Simulation summary

According to PET-OMAD-S (machine-learned potential), TiSn$_{3}$S$_{4}$Se$_{4}$ in Cm has a shear modulus (Hill average) of 22.71 GPa, a Young's modulus (Hill average) of 56.47 GPa, a Poisson's ratio (Hill average) of 0.243, a longitudinal speed of sound in a polycrystal of 3.677 km/s, a transverse speed of sound in a polycrystal of 2.142 km/s and an elastic Debye temperature of 246.3 K.
At the GGA-PBE level, TaMoCo$_{6}$ in P4/mmm shows a density of states within about 0.2 eV of the Fermi level of 0.981 states/eV per atom.
According to LDA, MgZrSb$_{2}$ in R-3m (in the MgZrBi$_{2}$ lattice) has a density of states within about 0.2 eV of the Fermi level of 0.381 states/eV per atom and a mean Fermi velocity of 5.103 10⁵ m/s.
At the r²SCAN level, FeSbO4 in Cmmm (-1.2% uniaxial strain along [010]) shows a highest zone-centre vibration of the computed cell of 755.2 cm⁻¹, a largest spin moment on one atom of 3.946 μB, an energy relative to the unstrained cell of 1.351 meV/atom and a uniaxial stress, positive in tension of -3.295 GPa.
According to HSE06, a freestanding sheet of Hf$_{2}$TiS$_{6}$ has a computed smallest direct gap of 1.401 eV.
According to LDA, Fe$_{2}$CoNi in P4/mmm ((001)-plane biaxial strain: +0.5%) has a net moment of 1.93 μB/atom.
According to PET-OMat-S (machine-learned potential), tetragonal rutile vanadium dioxide (-1% [100] uniaxial strain) has a volume of 10.3 Å³/atom. As measured, unstrained VO2 (P42/mnm) has a volume of 9.77 Å³/atom (diffraction).
According to GGA-PBEsol, Sr$_{2}$NbSnO$_{6}$ in P4/mmm (at 12 GPa) has a density of states at the Fermi level of 0.407 states/eV per atom.
At the MACE-MPA-0 (machine-learned potential) level, Zn$_{4}$SSe$_{2}$Te in Pmm2 (remark: without LO-TO splitting) shows a top optical phonon of 272 cm-1.
According to bond-order (force field), CdTe (cadmium telluride) ((001)-plane biaxial strain: +2.4%) has an energy relative to the unstrained cell of 5.682 meV/atom and a mean in-plane stress, positive in tension of 1.097 GPa.
At the HSE06 level, Li$_{2}$MgC$_{2}$O$_{6}$ in R-3 shows a computed smallest direct gap of 7.258 eV.
According to SCAN, a freestanding sheet of GeBi$_{2}$Te$_{4}$ has an electron affinity of 4.21 eV.
According to PET-OMAD-S (machine-learned potential), CaAgIn$_{10}$ in P6/mmm has a volume of 27.5 Å³/atom.
According to r2SCAN+D3(BJ), Sn$_{5}$CdO$_{6}$ in P4mm has an energy of formation of -1.30 eV/atom.
According to rev-vdW-DF2, YScInN$_{3}$ in I4mm ((100)-plane biaxial strain: -1%) has a hole mass (harmonic mean over directions) of 0.397 m_e.
At the MACE-MPA-0 (machine-learned potential) level, Cu4Sn2SiGeO12 in R3 shows a volume of 10.5 Å³/atom.